First-principles data

formula, symmetry, case, experiment, functional, remark, result
alpha-Si3N4, P31c, -, "optical gap = 5.6 eV (powder, diffuse reflectance edge)", DFT (r2SCAN), -, theoretical band gap 5.34 eV
rutile titania, "P42/mnm, #136", -1.5% axial strain in the [001] direction, "unstrained TiO2 (rutile, P42/mnm): smallest direct gap = 3.2 eV", GFN1-xTB (tight binding), -, theoretical smallest direct gap 1.523 eV
Na2ZnMnO4, P-6m2, -, -, DFT (PBE), -, density 3.624 g/cm³; mean distance to the nearest neighbour 1.968 Å; lattice constant a 3.535 Å; lattice constant c 9.750 Å; mean distance from the Mn site to its 2 nearest neighbours 1.782 Å
In3GaSe3S, -, "2D sheet, both in-plane lattice constants changed by -0.75%", -, MS2, doubtful, ionization energy 6.16 eV
InBNP, "P3m1, #156", -, -, rev-vdW-DF2, -, volume 13.8 Å³ per atom
TaSnSe4, "P2/m, #10", -, -, PBE+D3(BJ), -, formation energy -0.54 eV per atom
MgZnSi2O6, R3, -, -, MACE-MPA-0+D3(BJ) (machine-learned potential), -, bulk modulus 197 GPa
Sn4S5Se3, "P3m1, #156", -, -, PBE+D3(BJ), -, volume 23.7 Å³ per atom